With HSE, we obtain for Ir4 P4 S3 Te1 [R3, no. 146] a mean atomic volume of 15.9 A^3/atom.
With r2SCAN+D3(BJ), we obtain for Br3 Cl2 I1 Y2 [P1, no. 1] a mean atomic volume of 35.7 A^3/atom.
Experimentally, CdSe (P63mc) has a volume of 28.05 Å³/atom (diffraction). Calculations on wurtzite CdSe [P63mc] with r²SCAN yield a mean atomic volume of 28.9 A^3/atom.
Calculations on O8 Pb3 Si1 [R$\bar{3}$, no. 148] with r²SCAN yield a mean atomic volume of 11.3 A^3/atom.
With r²SCAN, we obtain for AlB2 [P6/mmm] (-0.5% uniaxial strain along [0001]) a mean atomic volume of 8.4 A^3/atom.
Calculations on Ge1 Ta1 [I4$_{1}$md, no. 109] with SevenNet-l3i5 (machine-learned potential) (remark: doubtful: it relaxed to a cell whose proportions differ from the given one's by over 8%) yield a mean atomic volume of 17.8 A^3/atom.
Calculations on 1T-HfSe2 [P-3m1] with rev-vdW-DF2 yield a mean atomic volume of 24.8 A^3/atom.
With PET-OMat-S (machine-learned potential), we obtain for Ag1 Pd2 Sc1 [P4/mmm, no. 123] a mean atomic volume of 16.7 A^3/atom.
With PET-OMat-S (machine-learned potential), we obtain for Au5 Ru1 [Cmmm, no. 65] a mean atomic volume of 17.3 A^3/atom.
With r2SCAN+rVV10, we obtain for O2 Sn1 Sr1 [Pmmn, no. 59] a mean atomic volume of 20.5 A^3/atom.
Calculations on Al1 Mg6 Si1 [P4/mmm, no. 123] with GGA-PBEsol yield a mean atomic volume of 19.8 A^3/atom.
With r²SCAN, we obtain for RbZnSbI6 [P312] a mean atomic volume of 45.5 A^3/atom.